Nb3In (Pm-3n): theory against experiment

Lattice constant a: calculated: PBE 5.316 Å; PBEsol 5.259 Å; r2SCAN 5.307 Å | experiment: 5.303 Å (A15); 5.3 Å (A15)
Volume: calculated: PBE 18.78 Å³/atom; MS0 18.47 Å³/atom; PBEsol 18.18 Å³/atom; OFR2 18.34 Å³/atom; PW91 18.88 Å³/atom; SevenNet-l3i5 (machine-learned potential) 19.04 Å³/atom; HSE06 18.41 Å³/atom; rev-vdW-DF2 18.66 Å³/atom; AM05 18.12 Å³/atom; SevenNet-0 (machine-learned potential) 19.03 Å³/atom; SCAN 18.5 Å³/atom; MS2 18.43 Å³/atom; r2SCAN 18.68 Å³/atom; LDA 17.68 Å³/atom | experiment: 18.64 Å³/atom (diffraction)
Band gap: calculated: WC 0.00 eV; rVV10 0.00 eV; LDA 0.00 eV; PBEsol+DMFT 0.00 eV; HSEsol 0.00 eV; PBE+SOC 0.00 eV; MS1 0.00 eV; HSE06 0.00 eV; PBE 0.00 eV; OFR2 0.00 eV; MS2 0.00 eV; PBEsol 0.00 eV; r2SCAN 0.00 eV; AM05 0.00 eV | experiment: 0 eV (a metal, no gap)